Computed values

## Nb1 Pd3 Ta1 [P4mm]
vdW-DF-C09 results
remark: doubtful: it includes the strain energy of another functional's geometry
heat of formation: -0.37 eV atom⁻¹

## Bi1 Fe1 O3 [R3c]
r2SCAN results
remark: not the ground state; doubtful: it includes the strain energy of another functional's geometry
heat of formation: -1.32 eV atom⁻¹

## Al5 Ni4 Pt1 [P4/m]
rSCAN results
remark: doubtful: it includes the strain energy of another functional's geometry
heat of formation: -0.74 eV atom⁻¹

## Au2 Ge1 La1 Zn1 [P4/nmm]
MACE-MPA-0 (machine-learned potential) results
heat of formation: -0.61 eV atom⁻¹

## PtPdGeSi [Pm]
PBEsol results
heat of formation: -0.59 eV atom⁻¹

## Ba2 Cu1 H6 [I4/mmm]
SevenNet-0 (machine-learned potential) results
heat of formation: -0.35 eV atom⁻¹

## ordered YP0.8Sb0.2 [R-3m]
HSE06 results
remark: doubtful: it includes the strain energy of another functional's geometry
heat of formation: -1.75 eV atom⁻¹

## Cd1 Rh7 [Fm-3m]
r2SCAN results
heat of formation: 0.04 eV atom⁻¹

## Bi1 S4 Ta1 [P2/m]
r²SCAN+D3(BJ)+SOC results
heat of formation: -0.77 eV atom⁻¹

## Bi4 Cd3 Cu4 Sn1 [P-43m]
PBEsol+D3(BJ) results
remark: doubtful: it includes the strain energy of another functional's geometry
heat of formation: 0.11 eV atom⁻¹

## La6Cu2ZnAg3 [I4mm]
HSE06 results
heat of formation: -0.24 eV atom⁻¹

## Si2 Ti1 [P6422]
PET-OMat-S (machine-learned potential) results
heat of formation: -0.53 eV atom⁻¹
measured: Si2 Ti1 (Fddd): formation enthalpy -160 kJ/mol, or -0.554 eV/atom (mass spectrometry)

## Al2 B1 P4 Y1 [Imm2]
N12 results
remark: doubtful: it includes the strain energy of another functional's geometry
heat of formation: -0.09 eV atom⁻¹

## C3 Nb1 Ta1 W1 [P3m1]
WC results
remark: doubtful: it includes the strain energy of another functional's geometry
heat of formation: -0.39 eV atom⁻¹

## Ca1 Ga1 Pt2 Si1 [P4/nmm]
SCAN results
heat of formation: -1.12 eV atom⁻¹

## Fe1 Li1 Se2 [I-42d]
PBEsol results
remark: not the ground state
heat of formation: -0.40 eV atom⁻¹

## As2 Au4 Sc1 [P42/mnm]
LDA results
remark: doubtful: it includes the strain energy of another functional's geometry
heat of formation: -0.12 eV atom⁻¹

## Fe4 Mn1 Ni4 Pt3 [Pmmm]
optB86b-vdW results
remark: doubtful: it includes the strain energy of another functional's geometry
heat of formation: -0.13 eV atom⁻¹

## Hf2 Re1 S5 Te1 [Cm]
r²SCAN+D3(BJ) results
heat of formation: -1.21 eV atom⁻¹

## Na2O [P42/mnm]
PBEsol results
heat of formation: -1.19 eV atom⁻¹
measured: Na2O (Fm-3m): formation enthalpy -418 kJ/mol (298 K, NIST-JANAF thermochemical tables)

## Hf2FePdP2 [P-4m2]
HSE06 results
heat of formation: -0.72 eV atom⁻¹

## Cr5Co [Cmmm]
r2SCAN results
remark: doubtful: it includes the strain energy of another functional's geometry
heat of formation: 0.15 eV atom⁻¹

## Al3 In2 Sb7 Tl2 [R3m]
PBEsol results
heat of formation: 0.00 eV atom⁻¹

## Au1 Co1 Ru2 [P4/mmm]
PET-OMat-S (machine-learned potential) results
heat of formation: 0.34 eV atom⁻¹